DFT results

Task: estimate the r²SCAN+D3(BJ) result for trigonal Br6CsSbZn in P312, #149.
Answer: atomic volume 38.2 Å³/atom

Task: estimate the AM05 result for CdO in Fm-3m.
Answer: atomic volume 13.0 Å³/atom
In the lab, CdO (Fm-3m) shows a volume of 12.94 Å³/atom (diffraction).

Task: estimate the LDA result for trigonal Ag2BaCaCd2 in P-3m1, #164.
Answer: atomic volume 25.4 Å³/atom

Task: estimate the HSE06+D3 result for rhombohedral S2Te in R-3m, #166.
Answer: atomic volume 25.3 Å³/atom

Q: What does BEEF-vdW give for tetragonal GaMgP in P4/nmm, #129?
A: The atomic volume is 20.1 Å³/atom.

Q: What does MEAM (force field) give for V5Ni in Cmmm (at 3 GPa)?
A: The atomic volume is 13.0 Å³/atom.

Q: What does SevenNet-l3i5 (machine-learned potential) give for tetragonal Au3BaSi in I4mm, #107?
A: The atomic volume is 23.4 Å³/atom.

Q: What does PET-MAD-S 1.6+D3(BJ) (machine-learned potential) give for SrIn2O4 in Pnma (+1.6% biaxial strain in the (001) plane)?
A: The atomic volume is 13.4 Å³/atom.
In the lab, unstrained SrIn2O4 (Pnma) shows a volume of 13.10 Å³/atom (diffraction).

Q: What does vdW-DF-C09 give for tetragonal Ag5Al in P4/mmm, #123 (+1.5% axial strain in the [100] direction)?
A: The atomic volume is 16.6 Å³/atom.

Task: estimate the PBEsol result for Sr2Mg2HfScPd4 in C222.
Answer: atomic volume 22.3 Å³/atom

Q: What does r²SCAN give for orthorhombic IrO4Pd in Cmmm, #65 (ε_biax = +1.5% in the (001) plane)?
A: The atomic volume is 11.0 Å³/atom.

Q: What does PBEsol give for As2O3 in Fdd2?
A: The atomic volume is 18.5 Å³/atom.
In the lab, As2O3 (P21/c) shows a volume of 15.30 Å³/atom (diffraction).

Task: estimate the PET-OMAD-S (machine-learned potential) result for monoclinic Ga2O3 (ε_biax = -4.5% in the (001) plane).
Answer: atomic volume 10.0 Å³/atom
Experiment gives unstrained Ga2O3 (C2/m) a volume of 10.44 Å³/atom (273 K, diffraction).

Q: What does PBEsol give for hexagonal Al3CoGe2Sc3 in P-62m, #189?
A: The atomic volume is 16.5 Å³/atom.

Task: estimate the r²SCAN+SOC result for tetragonal MgRh2W in P4/mmm, #123 (ε_biax = +3% in the (100) plane).
Answer: atomic volume 15.4 Å³/atom

Q: What does r²SCAN give for L10 CdPt?
A: The atomic volume is 17.0 Å³/atom.

Q: What does EAM (force field) give for rhombohedral AgFeNi2 in R-3m, #166?
A: The atomic volume is 13.0 Å³/atom.

Q: What does r²SCAN give for Ra2YMoO6 in Fm-3m (+1.5% biaxial strain in the (001) plane)?
A: The atomic volume is 15.5 Å³/atom.

Q: What does PET-OMat-S (machine-learned potential) give for rhombohedral Ca3Cu2Pt6Sr in R3m, #160?
A: The atomic volume is 18.8 Å³/atom.

Task: estimate the PET-OMat-S (machine-learned potential) result for MgNi2Ga in P63/mmc.
Answer: atomic volume 14.2 Å³/atom

Task: estimate the HSE06 result for orthorhombic Ca2IrN2Rh in Pmmm, #47.
Answer: atomic volume 16.4 Å³/atom

Task: estimate the PET-OMat-S (machine-learned potential) result for L12 Ni3Ge in Pm-3m (+0.8% uniaxial strain along [111]).
Answer: atomic volume 11.4 Å³/atom

Q: What does r²SCAN give for trigonal O6SeSrZr in P312, #149?
A: The atomic volume is 14.0 Å³/atom.

Task: estimate the HSE06 result for SrLaF5 in C2/c.
Answer: atomic volume 15.4 Å³/atom